RbBiCl6 (space group R-3m) was studied in HSEsol, where its calculated band gap equals 1.76 eV.

Measurements on CuIn5S4Se4 (phase not stated) find a band gap of 1.3 eV (film, spray-pyrolysed). CuIn5S4Se4 (space group P-42m) was studied in DFT-r2SCAN, where its calculated band gap equals 0.63 eV.

Within DD-r2SCANH, MgZn4S3Se2 (space group I-4m2) is found to have a calculated band gap of 3.66 eV.

Lu4AuCu2Ga (space group R-3m) was studied in HSEsol, where its calculated band gap equals 0.00 eV.

In experiments on CuBS2 (I-42d), the optical gap is 3.61 eV (at an unstated temperature, by diffuse reflectance, on a powder). chalcopyrite CuBS2 (+1.6% equibiaxial strain in (100)) was studied in DD-r2SCANH, where its calculated band gap equals 2.83 eV.

Ni7AuIn4 (space group P-6m2) was studied in DFT-r2SCAN, where its calculated band gap equals 0.00 eV.

Nb2Se (space group P4/nmm) (-2% biaxial strain in the (001) plane) was studied in DFT (LDA), where its calculated band gap equals 0.00 eV.

BaSrY2O5 (space group P-1) (-0.75% equibiaxial strain in (001)) was studied in DFT-HSE06, where its calculated band gap equals 4.56 eV.

Within DFT-HSE06, NaTbO2 (space group C2/m) (ordered P2/m structure with 50% unlike-atom pairs) is found to have a calculated band gap of 4.53 eV.

Within DFT-HSE06, NiPd2CuSn4 (space group C2/m) is found to have a calculated band gap of 0.00 eV.

C8H8N2Se2 (space group C2/c) (under an applied pressure of 3 GPa) was studied in rVV10, where its calculated band gap equals 0.73 eV.

In4SiS3 (space group Fmmm) was studied in DFT-HSE06, where its calculated band gap equals 0.00 eV.

NbMo2S3Se3 (space group P3m1) (+1% uniaxial strain along [1-100]) was studied in HSE06+D3(BJ), where its calculated band gap equals 0.00 eV.

Within rSCAN, hexagonal-diamond germanium (ε_biax = +4.5% in the (11-20) plane, all other strains zero) is found to have a calculated band gap of 0.00 eV.

Sc5Fe4Cu (space group P4/mmm) was studied in DFT-HSE06 (remark: doubtful: the cell isn't fully relaxed), where its calculated band gap equals 0.00 eV.

Within TM, D022 NbPd3 is found to have a calculated band gap of 0.00 eV.

Within BEEF-vdW, TlVF8 (space group Amm2) (uniaxially strained by +2% along [001]) is found to have a calculated band gap of 1.81 eV.

Within DFT-HSE06, Ca2MnBiO6 (space group C2/m) is found to have a calculated band gap of 0.00 eV.

Ni9InSn2 (space group P-6m2) was studied in DFT-r2SCAN, where its calculated band gap equals 0.00 eV.

Within HSEsol, Mn3Co2PtNi2 (space group Fmm2) (-2.4% equibiaxial strain in (001)) is found to have a calculated band gap of 0.00 eV.

BaLa2O4 (space group Fd-3m) was studied in DFT-HSE06, where its calculated band gap equals 4.89 eV.

RbIn2TlSe4 (space group P-6m2) was studied in rMS-RPBEl, where its calculated band gap equals 1.01 eV.

Within LC-ωPBE, Ba3NiNb2O9 (space group P-3m1) (-2.25% uniaxial strain along [11-20]) is found to have a calculated band gap of 9.42 eV.

Within DFT-HSE06, HfIr5Al4 (space group P4/mmm) (uniaxially strained by +1.5% along [001]) is found to have a calculated band gap of 0.00 eV.